Computed values

[r2SCAN+rVV10] InAlSb₂ (P4̄m2): LTC in the direction of easiest heat flow at room temperature from the phonon Boltzmann equation at the r2SCAN level = 17.39 W/(m·K)
[LDA] tetragonal WB: theoretical bandgap energy = 0.00 eV; vs experiment: band gap 0 eV (a metal, no gap)
[r2SCAN+rVV10] SrPdTeO₆ (P3̄1c): density ρ = 5.54 g/cm3, decomposition energy ΔE_d (compound minus competing phases) = -59 meV per atom, cohesive energy = 4.46 eV/atom
[Boltzmann equation in the hybrid HSE06] calcite-type ZnCO₃, temperature: 300: orientationally averaged κ_ph at room temperature from the BTE with HSE06 force constants = 4.24 W/(m·K), lowest principal lattice thermal conductivity (LTC) at room temperature from an HSE06 phonon BTE calculation = 4.19 W/(m·K), lattice thermal conductivity anisotropy ratio κ_max/κ_min at room temperature (BTE, HSE06) = 1.03, average fractional linewidth Γ/ω at room temperature from the HSE06 phonon BTE = 2.74 %, fractional contribution of the wave-like channel to κ_ph at room temperature (BTE, HSE06 force constants) = 8.34 %; vs experiment: thermal conductivity 3.31 W/(m K) (polycrystal, 99% dense, 308 K, measured on a machined disk)